First-principles data

At the r2SCAN level, In6As5Sb (Pm) shows an a-axis length of 7.577 Å, a lattice parameter b of 4.373 Å and a cell length c of 10.72 Å. At the PBEsol level, the Zn$_{Ag}$ defect (6-fold site) in BaAg$_5$ (P6/mmm, no. 191) (doped with 10% zinc and biaxially strained by -0.8% in the (0001) plane) shows an a-axis length of 5.687 Å, a cell length c of 4.553 Å, an average bond length at the dopant site (6 nearest neighbors) of 2.771 Å and a relative variation of the volume per atom of -1.262 %. According to PBE, YAuGe (P6$_3$mc, no. 186) has an a-axis length of 4.475 Å, a cell length c of 7.342 Å, a crystal density of 9.351 g/cm³, a mean nearest-neighbour (NN) spacing of 2.767 Å and a closest atom–atom distance of 2.653 Å. As measured, it has a = 4.41, c = 7.309 Å (diffraction). At the PBEsol level, monoclinic Ga4InAlAs6 (Cm, No. 8) shows an a-axis length of 7.019 Å, a lattice parameter b of 12.16 Å and a cell length c of 7.019 Å. At the PBEsol level, the Cl$_{I}$ defect (2-fold site) in TlAg$_2$I$_3$ (Cmcm, no. 63) (on 1 of 12 sublattice sites) shows an a-axis length of 10.48 Å, a lattice parameter b of 14.04 Å, a cell length c of 5.626 Å, an average bond length at the dopant site (2 nearest neighbors) of 2.528 Å and a relative variation of the volume per atom of -0.977 %. According to PBE, the Sr$_{K}$ defect in KAlF$_4$ (I-4m2, no. 119) (on 1 of 8 sublattice sites) has an a-axis length of 7.281 Å, a cell length c of 3.895 Å, an average bond length at the dopant site (8 nearest neighbors) of 2.639 Å and a relative variation of the volume per atom of 2.522 %. According to PBE, Hf substituting for Nb (site 1 of 4) in TaNb2N3 (Cm) (1 in 12) has an a-axis length of 10.76 Å, a lattice parameter b of 2.915 Å, a cell length c of 8.741 Å, an average bond length at the dopant site (6 nearest neighbors) of 2.268 Å and a relative variation of the volume per atom of 0.445 %. According to PBE, PdNiGe$_2$ (Pmm2, no. 25) has an a-axis length of 3.391 Å, a lattice parameter b of 3.459 Å, a cell length c of 5.068 Å, a crystal density of 8.671 g/cm³, a mean nearest-neighbour (NN) spacing of 2.475 Å and a closest atom–atom distance of 2.460 Å.